Q: What does rSCAN give for cubic Ag₆AsPO₈ [No. 195]?
A: The theoretical band gap is 0.26 eV.

Task: estimate the PBE+rVV10L result for 2H-tungsten ditelluride ((0001) plane strained biaxially by -1.5%).
Answer: theoretical band gap 0.70 eV
When WTe2 (6-layer polytype, Pmn21) is measured, the band gap is 0.03 eV (film, doped, 2 layers, 10 K, ARPES).

Q: What does HSE06@PBE give for orthorhombic ordered AlP₀.₂₅As₀.₇₅ [No. 25] (+2.25% biaxial strain in (001), no Poisson relaxation)?
A: The theoretical band gap is 2.04 eV.

Q: What does DFT-HSE06 give for monoclinic PbGe₃Se₄ [No. 8] ((010) plane strained biaxially by -2%)?
A: The theoretical band gap is 0.31 eV.